crystal  space group  method  remark  result  lab value
Bi3FeO6  Cmc21, No. 36  r2SCAN+U  -  largest atomic magnetic moment 3.71 Bohr magnetons; magnetization 0.00 T; energy gain of the FM state over the most stable alternative spin configuration -3 meV per magnetic atom  -
Na2IrF6 (disodium hexafluoroiridate)  P-31m, No. 162  r2SCAN  -  largest atomic magnetic moment 0.52 Bohr magnetons; magnetization 0.00 T; energy gain of the FM state over the most stable alternative spin configuration -2 meV per magnetic atom  -
Co2Mn3  R-3m, No. 166  r2SCAN  -  largest atomic magnetic moment 3.41 Bohr magnetons; magnetization 0.00 T; absolute DOS spin polarization at EF 0.00 %; energy gain of the FM state over the most stable alternative spin configuration -64 meV per magnetic atom  -
LiN3V2  Cmcm, No. 63  r2SCAN  the magnetic order is undecided  largest atomic magnetic moment 0.41 Bohr magnetons; magnetization 0.00 T; absolute DOS spin polarization at EF 0.00 %; energy gain of the FM state over the most stable alternative spin configuration -3 meV per magnetic atom  -
AlFe3Li4O8  P-4m2, No. 115  r2SCAN+U  -  largest atomic magnetic moment 3.95 Bohr magnetons; magnetization 0.00 T; energy gain of the FM state over the most stable alternative spin configuration -192 meV per magnetic atom  -
ordered Mg0.5Cd0.5Fe2O4  F-43m, No. 216  r2SCAN+U  -  largest atomic magnetic moment 4.01 Bohr magnetons; magnetization 0.00 T; energy gain of the FM state over the most stable alternative spin configuration -19 meV per magnetic atom  -
Al4Mn3  Immm, No. 71  r2SCAN  the magnetic order is undecided  largest atomic magnetic moment 3.38 Bohr magnetons; magnetization 0.00 T; absolute DOS spin polarization at EF 0.00 %; energy gain of the FM state over the most stable alternative spin configuration -95 meV per magnetic atom  -
BaO8V3  P21/m, No. 11  r2SCAN+U  -  largest atomic magnetic moment 0.68 Bohr magnetons; magnetization 0.00 T; energy gain of the FM state over the most stable alternative spin configuration -2.1 meV per magnetic atom  -
Li5Ni5Sn2O12  C2  r2SCAN+U  -  largest atomic magnetic moment 1.67 Bohr magnetons; magnetization 0.00 T; energy gain of the FM state over the most stable alternative spin configuration -22 meV per magnetic atom  -
MnS5Zn4  P3m1, No. 156  r2SCAN  -  largest atomic magnetic moment 4.11 Bohr magnetons; magnetization 0.00 T; energy gain of the FM state over the most stable alternative spin configuration -136 meV per magnetic atom  -
Mn5Ga  Cmmm  r2SCAN  -  largest atomic magnetic moment 3.83 Bohr magnetons; magnetization 0.00 T; absolute DOS spin polarization at EF 0.00 %  -
CuCrO4 (cupric chromate)  P-1, No. 2  r2SCAN+U  -  largest atomic magnetic moment 0.71 Bohr magnetons; magnetization 0.00 T; energy gain of the FM state over the most stable alternative spin configuration -2 meV per magnetic atom  -
Ba3CrO5  I4/mcm, No. 140  r2SCAN+U  -  largest atomic magnetic moment 1.49 Bohr magnetons; magnetization 0.00 T; energy gain of the FM state over the most stable alternative spin configuration -1 meV per magnetic atom  -
Gd3O6Y  R-3, No. 148  r2SCAN  -  largest atomic magnetic moment 6.84 Bohr magnetons; magnetization 0.00 T; energy gain of the FM state over the most stable alternative spin configuration -4 meV per magnetic atom  -
Al2O5V  C2/c, No. 15  r2SCAN+U  -  largest atomic magnetic moment 0.80 Bohr magnetons; magnetization 0.00 T; energy gain of the FM state over the most stable alternative spin configuration -2.1 meV per magnetic atom  -
CuNd3Si3  Imm2, No. 44  r2SCAN  4f moments left out; the magnetic order is undecided  largest atomic magnetic moment 0.20 Bohr magnetons; magnetization 0.11 T; absolute DOS spin polarization at EF 16 %; energy gain of the FM state over the most stable alternative spin configuration 0.0 meV per magnetic atom  -
Co8Fe4GaSi3  Pm-3m, No. 221  r2SCAN  -  largest atomic magnetic moment 3.07 Bohr magnetons; magnetization 1.51 T; absolute DOS spin polarization at EF 100 %; energy gain of the FM state over the most stable alternative spin configuration 187 meV per magnetic atom  -
Fe3GeNi12  P4/mmm, No. 123  r2SCAN  the magnetic order is undecided  largest atomic magnetic moment 3.22 Bohr magnetons; magnetization 1.13 T; absolute DOS spin polarization at EF 54 %; energy gain of the FM state over the most stable alternative spin configuration 3 meV per magnetic atom  -
Hf6Co16Si7  Fm-3m  r2SCAN  -  largest atomic magnetic moment 1.13 Bohr magnetons; magnetization 0.00 T; absolute DOS spin polarization at EF 0.00 %; energy gain of the FM state over the most stable alternative spin configuration -24 meV per magnetic atom  -
B4Mn2W  Immm, No. 71  r2SCAN  -  largest atomic magnetic moment 2.17 Bohr magnetons; magnetization 0.82 T; absolute DOS spin polarization at EF 29 %; energy gain of the FM state over the most stable alternative spin configuration 19 meV per magnetic atom  -
FeTa2O6  P42/mnm  r2SCAN  -  largest atomic magnetic moment 3.46 Bohr magnetons; magnetization 0.00 T; energy gain of the FM state over the most stable alternative spin configuration -3 meV per magnetic atom  ordered moment 4.08 μB (for Fe)
BFeSi  Pnnm, No. 58  r2SCAN  -  largest atomic magnetic moment 1.54 Bohr magnetons; magnetization 0.00 T; absolute DOS spin polarization at EF 0.00 %  -
Mo13O33  P1  r2SCAN+U  the magnetic order is undecided  largest atomic magnetic moment 1.30 Bohr magnetons; magnetization 0.00 T  -
Cu2NiO5Si  C2/c, No. 15  r2SCAN+U  -  largest atomic magnetic moment 1.72 Bohr magnetons; magnetization 0.00 T  -
Nd2GaTe  Cmcm  r2SCAN  4f moments left out; the magnetic order is undecided  largest atomic magnetic moment 0.09 Bohr magnetons; magnetization 0.04 T; absolute DOS spin polarization at EF 2 %; energy gain of the FM state over the most stable alternative spin configuration 1 meV per magnetic atom  -
CuMn2O5  C2/c, No. 15  r2SCAN+U+rVV10  -  largest atomic magnetic moment 2.55 Bohr magnetons; magnetization 0.76 T; energy gain of the FM state over the most stable alternative spin configuration -54 meV per magnetic atom  -
Co5Fe11  P4/mmm, No. 123  r2SCAN  -  largest atomic magnetic moment 2.92 Bohr magnetons; magnetization 2.47 T; absolute DOS spin polarization at EF 33 %  -
CaNb3O8  Cm, No. 8  r2SCAN  the magnetic order is undecided  largest atomic magnetic moment 0.29 Bohr magnetons; magnetization 0.07 T; absolute DOS spin polarization at EF 18 %  -
μ-Co7Mo6  -  r2SCAN  the magnetic order is undecided  largest atomic magnetic moment 1.91 Bohr magnetons; magnetization 0.82 T; absolute DOS spin polarization at EF 14 %; energy gain of the FM state over the most stable alternative spin configuration 3 meV per magnetic atom  -
BiCrO3  Pnma  HSE06  -  largest atomic magnetic moment 2.43 Bohr magnetons; magnetization 0.00 T; energy gain of the FM state over the most stable alternative spin configuration -33 meV per magnetic atom  BiCrO3 (C2/c): saturation moment per atom 0.01 μB (in a saturating field, approximate weak net moment of antiferromagnet, below 120 K); BiCrO3 (monoclinic distorted perovskite, C2/c): ordered moment 2.55 μB (powder, for Cr, neutron diffraction)
Nb5V  C2/m  r2SCAN  -  largest atomic magnetic moment 1.50 Bohr magnetons; magnetization 0.00 T; absolute DOS spin polarization at EF 0.00 %; energy gain of the FM state over the most stable alternative spin configuration -50 meV per magnetic atom  -
Ba2O10Ru3  C2/m, No. 12  r2SCAN  -  largest atomic magnetic moment 1.29 Bohr magnetons; magnetization 0.00 T  -